DFT results

- rhombohedral GeSe (R3m): PET-OMAD-S (machine-learned potential) average volume per atom 22.0 A^3/atom; vs lab value: GeSe (Pnma): volume = 22.91 Å³/atom (diffraction)
- Sc<sub>2</sub>GaN<sub>3</sub> (Cmc2<sub>1</sub>): DFT-r2SCAN average volume per atom 12.6 A^3/atom
- zinc-blende SiGe (F-43m): LAK average volume per atom 22.2 A^3/atom
- ordered In<sub>0.5</sub>Ga<sub>0.5</sub>N (Pmn2<sub>1</sub>): GFN1-xTB (tight binding) average volume per atom 14.9 A^3/atom
- NiRuSi<sub>4</sub> (P4/mmm): RPBE average volume per atom 14.5 A^3/atom
- C (Fd-3m): MS2 average volume per atom 5.6 A^3/atom; vs lab value: volume = 5.67 Å³/atom (diffraction)
- Pr<sub>2</sub>O<sub>2</sub>Se (P-3m1): CHGNet 0.3.0 (machine-learned potential) average volume per atom 20.5 A^3/atom; vs lab value: volume = 19.57 Å³/atom (diffraction)
- AuGaTe<sub>2</sub> (R3m): PET-OMat-S (machine-learned potential) average volume per atom 31.9 A^3/atom